DFT results

- Mn3Fe3Ni2 (space group P4mm, No. 99): DFT (PBEsol) (remark: doubtful) formation energy 0.0 eV/atom
- BaCaHg2O4 (space group P4/mmm, No. 123): MACE-MPA-0 (machine-learned potential) (remark: without LO-TO splitting) highest zone-center phonon 475 cm-1
- hexagonal Ge2Sb2Te5 (space group P-3m1), +1% uniaxial strain along [1-100], other dimensions held: rev-vdW-DF2 calculated smallest direct gap 0.270 eV [observed: unstrained Ge2Sb2Te5 (hexagonal, P-3m1): optical gap 0.5 eV]
- TaTiV2O8 (space group Cm), -3% biaxial strain in the (001) plane, other dimensions held: PBEsol0 calculated band gap 0.0 eV
- GaB2N3 (space group Fmm2, No. 42): r2SCAN+rVV10 density 3.608 g/cm³, mean distance to the nearest neighbour 1.517 Å, lattice constant a 6.401 Å, lattice constant b 8.165 Å, lattice constant c 4.697 Å, mean distance from the Ga site to its 3 nearest neighbours 1.822 Å
- wurtzite AlSb (space group P63mc): HSE06@PBE calculated smallest direct gap 1.594 eV [observed: AlSb (F-43m): smallest direct gap 2.3 eV (300 K)]
- AgBiO2 (space group P4mm, No. 99): DFT (r2SCAN) (remark: doubtful: it includes the strain energy of another functional's geometry) formation energy -0.7 eV/atom
- ZrS3 (space group P2_1/m, No. 11): r2SCAN+D3(BJ) (remark: doubtful) lattice constant c 8.982 Å [observed: a = 5.111, b = 3.618, c = 8.973 Å (powder XRD at room temperature, on the paper's own axes)]
- SiO2 (space group P41212), at 4 GPa: DFT (PBEsol) lowest optical phonon at the zone centre (negative if imaginary) 79.86 cm⁻¹, mean electronic relative permittivity 2.562 [observed: SiO2 (P43212) at ambient pressure: electronic permittivity 2.202 (along c)]
- calcite-type ZnCO3, +2.25% biaxial strain in (0001), no Poisson relaxation: DFT (PBEsol) calculated smallest direct gap 4.407 eV
- Te8O (space group C2): DFT (PBEsol) (remark: without LO-TO splitting) highest zone-center phonon 426 cm-1
- Hf3ZrO8 (space group P-4m2, No. 115): DFT (PBEsol) calculated smallest direct gap 4.295 eV
- In2Ga2P3As (space group Cm, No. 8): DFT (PBEsol) volume 23 Å³/atom
- Co2Ni3Cu2 (space group Cm, No. 8), ε_[001] = -0.8%, uniaxial: PET-OMat-S (machine-learned potential) energy relative to the unstrained cell 0.335 meV/atom, uniaxial stress, positive in tension -1.188 GPa
- Li3BiO4 (space group Pmn2_1, No. 31): HSEsol calculated band gap 2.8 eV
- MoNi (space group P-6m2, No. 187): DFT (LDA) volume 13 Å³/atom
- Cd4SSe2Te (space group Pm, No. 6): DFT (r2SCAN) calculated band gap 0.7 eV
- La2NiSnO6 (space group P4/mmm): SCAN (remark: doubtful) largest spin moment on one atom 1.676 μB
- NdGeSi (space group Imma, No. 74), (001) plane strained biaxially by -1.5%: DFT (LDA) largest spin moment on one atom 3.268 μB
- TiIrO4 (space group Cmmm, No. 65), ε_[001] = -2%, uniaxial: TPSS density of states within about 0.2 eV of the Fermi level 0.363 states/eV per atom
- MgHfSi2O7 (space group C2, No. 5), (010) plane strained biaxially by -2.4%: DFT (PBE) volume 11 Å³/atom
- CuPt-ordered GaAlAs2 (space group R3m), -1.5% uniaxial strain along [0001]: PBEsol0 (remark: doubtful: the k-mesh, or the interpolation on it, may be too coarse) calculated band gap 2.1 eV
- 24R-ZnS, ε_[0001] = +1%, uniaxial: CHGNet 0.3.0+D3(BJ) (machine-learned potential) volume 20 Å³/atom [observed: unstrained ZnS (P63mc): volume 19.81 Å³/atom (diffraction)]
- B2NP (space group Cmm2, No. 35): PBEsol+D3(BJ) calculated band gap 0.7 eV
- YAlO3 (space group R32, No. 155), ε_[1-100] = +2.4%, uniaxial: DFT (PBE) electron effective mass 0.49 m_e
- Sc2V (space group P-6m2, No. 187): revPBE calculated band gap 0.0 eV
- TlGa3AlSb5 (space group R3m, No. 160): PET-MAD-S 1.6+D3(BJ) (machine-learned potential) lowest optical phonon at the zone centre (negative if imaginary) 23.30 cm⁻¹
- zinc-blende SnGe, +3% biaxial strain in (001), no Poisson relaxation: DFT (LDA) (remark: without LO-TO splitting) highest zone-center phonon 222 cm-1
- ZrTi3N4 (space group I4/mmm, No. 139): GFN1-xTB (tight binding) energy relative to the P4/mmm order -123.6 meV/atom
- IrMoO4 (space group Cmmm, No. 65), external pressure of 20 GPa: DFT (LDA) (remark: not the ground state) magnetic moment 0.1 μB/atom
- NaSbS2 (space group R-3m, No. 166): DFT (PBEsol) volume 22 Å³/atom [observed: NaSbS2 (P-1): volume 23.95 Å³/atom (diffraction)]
- Ca3Pb (space group Pm-3m, No. 221): WC calculated band gap 0.0 eV